Simulation summary

Pt2FeNb in P4/mmm, tetragonal by DFT (PBEsol) → magnetic moment 0.23 μ_B/atom
AlInScN3 in P3m1, trigonal by TPSS → E_form -0.94 eV per atom
Ti5Rh4Ag in P4/mmm, tetragonal by PET-OMat-S (machine-learned potential) (remark: without LO-TO splitting) → highest phonon wavenumber at q = 0 (without LO–TO splitting) 279 cm-1
Zn3Mg3S2Se2Te2 in P1, triclinic by MACE-MPA-0 (machine-learned potential) → mean atomic volume 26.1 A^3/atom
AgSrBa2 in P4mm, tetragonal by hybrid DFT (HSE06) → calculated band gap Eg 0.00 eV
Sn2PtFeNb2 in I-42d, tetragonal, (100) biaxial strain, ε = +1.5% by DFT (PBEsol) (remark: without LO-TO splitting) → highest phonon wavenumber at q = 0 (without LO–TO splitting) 266 cm-1
GaAlMg6 in P4/mmm, tetragonal by DFT (PBEsol) → lowest ω_opt(Γ) (< 0 if imaginary) 102.9 cm-1
FePt4Ni4 in I4/mmm by hybrid DFT (HSE06) (remark: doubtful) → mean atomic volume 13.3 A^3/atom
Zn6SeTe5 in Pmm2, orthorhombic by r2SCAN+rVV10 → harmonic average of the effective mass of holes over crystal directions 0.255 mₑ
Co6AlP4 in P-6m2, hexagonal by DFT (PBEsol) → ρ(300 K) 69.5 μΩ·cm
Zn4S2SeTe in Pm, monoclinic by DFT (r2SCAN) → mean atomic volume 22.5 A^3/atom
Cd4ZnSeTe4 in Imm2, orthorhombic by DFT (PBEsol) → transverse acoustic velocity vT in polycrystalline form 1.637 km/s, θD from elastic constants 173.3 K
HgZnSSe in Cc, monoclinic by r2SCAN+D3(BJ) → mean atomic volume 23.7 A^3/atom
Ba2LaRuO6 in R-3 by DFT (PBEsol) (remark: not the ground state) → mean atomic volume 15.3 A^3/atom; vs experiment: Ba2LaRuO6 (P-1): volume 15.59 Å³/atom (diffraction)
LaNa2CsCl6 in R3, rhombohedral by r2SCAN+D3(BJ)-ATM → total (electronic + ionic) dielectric constant 6.0
1T-hafnium diselenide, +1.2% shear, axes [1-100] and [11-20] by r2SCANh → calculated band gap Eg 1.25 eV; vs experiment: unstrained HfSe2 (CdI2-type layered hexagonal, P-3m1): band gap 1.22 eV (single crystal, 300 K, optical absorption)
MoTiCN in R3m, at 7.5 GPa by DFT-LDA → mean atomic volume 9.4 A^3/atom
ZrTi3N2 in Amm2 by hybrid DFT (HSE06) → density of states within about 0.2 eV of the Fermi energy 0.347 states/eV per atom
KTe in Pbam by r2SCAN+D3(BJ) → lowest ω_opt(Γ) (< 0 if imaginary) 27.91 cm-1
PbSnGe7Si in Cm, monoclinic by GFN1-xTB (tight binding) → mean atomic volume 26.2 A^3/atom
Mo3CuAl2 in P2/m by PET-OMat-S (machine-learned potential) (remark: without LO-TO splitting) → highest phonon wavenumber at q = 0 (without LO–TO splitting) 343 cm-1
Al7Pt in Fmmm, orthorhombic by PET-OMat-S (machine-learned potential) → E_form -0.23 eV per atom
AlInTe3 in P21/m, monoclinic, +3.6% shear, axes [010] and [001] by rVV10 → energy difference ΔE with respect to the unstrained lattice 0.809 meV/atom, shear stress τ 0.203 GPa
Ba2MgTe2I2 in I4/mmm by PBEsol+D3(BJ) (remark: doubtful: it includes the strain energy of another functional's geometry) → E_form -1.59 eV per atom